First-principles data

According to r²SCAN+D3(BJ), Bi4SeS (space group P-3m1) has a volume per atom of 30.0 A^3/atom.
At the SevenNet-l3i5 (machine-learned potential) level, Te$_2$MoO$_9$ (space group Cmmm) (remark: without LO-TO splitting) shows a highest phonon wavenumber at q = 0 (without LO–TO splitting) of 874 cm-1.
At the PET-MAD-S 1.6 (machine-learned potential) level, GeSi$_5$N$_8$ (space group Pm) (+1.5% [010] uniaxial strain) shows a strain-induced change in total energy of 3.448 meV atom⁻¹ and a uniaxial stress σ (positive in tension) of 6.819 GPa.
According to DFT-PBE, Al$_2$InSc$_2$N$_5$ (space group Imm2) (ordered, space group Imm2, 68% unlike pairs) (remark: doubtful: it includes the strain energy of another functional's geometry) has a relative energy taking the Imm2 atomic ordering with 37% unlike-species pairs as zero of 33.94 meV atom⁻¹.
At the SevenNet-0 (machine-learned potential) level, MnFePtPd (space group Cmmm) (+1% biaxial strain in the (001) plane) (remark: doubtful: it relaxed to a cell whose proportions differ from the given one's by over 8%) shows a volume per atom of 13.1 A^3/atom.
In the lab, unstrained NbO2 (I41/a) shows a volume of 11.71 Å³/atom (diffraction). According to DFT-PBE, NbO$_2$ (niobium dioxide) (space group C2/m) (biaxially strained by +1.5% in the (001) plane) has a volume per atom of 14.0 A^3/atom.
According to DFT-PBE, Ga$_5$InP$_3$As$_3$ (space group P3m1) (at p = 4.5 GPa) has an a of 3.952 angstrom, a length of lattice vector c of 19.41 angstrom, a ρ of 4.941 g/cm3 and an average nearest-neighbor distance of 2.386 angstrom.
At the AM05 level, matlockite (PbFCl) (space group P4/nmm) shows a m$_e$* of 0.43 m0.
At the PET-OMat-S (machine-learned potential) level, CdCoSb$_2$S$_2$ (space group Pm) shows a ΔE$_f$ of -0.18 eV per atom.
According to BLYP, Hf2ZrTiO8 (space group R3m) has a calculated energy band gap of 2.01 eV.
At the hybrid DFT (HSE06) level, Hf$_2$Si$_2$SeS (space group P4mm) (uniaxial strain ∥ [001]: +1.5%, transverse dimensions constant) shows a calculated energy band gap of 0.00 eV.
According to DFT-PBEsol, SnAg$_2$Zn (space group Fm-3m) has a DOS within ~0.2 eV of E$_F$ of 0.335 states/eV per atom and a ⟨v$_F$⟩ of 10.75 10⁵ m/s.
According to PBE0@PBE, HfZrO4 (space group Pmmn) (+0.75% biaxial strain in the (001) plane) has a calculated energy band gap of 6.86 eV.
When unstrained Si3N4 (cubic spinel, Fd-3m) is measured, the band gap is 4.8 eV (powder, soft X-ray absorption and emission spectroscopy). At the HSE06@PBE level, willemite-II silicon nitride (space group I-43d) (uniaxial strain ∥ [111]: +2.4%, transverse dimensions constant) shows a calculated smallest direct gap of 5.453 eV.
According to optB86b-vdW, ordered PbS<sub>0.25</sub>Se<sub>0.25</sub>Te<sub>0.5</sub> (space group Pmm2, No. 25) (biaxial ε<sub>∥</sub> = -1.6%, (001) plane) (remark: doubtful) has a directionally averaged hole effective mass (harmonic mean) of 0.123 m0.
At the revPBE level, NaBiS$_2$ (sodium bismuth sulfide) (space group R-3m) (remark: doubtful) shows a directionally averaged hole effective mass (harmonic mean) of 0.932 m0.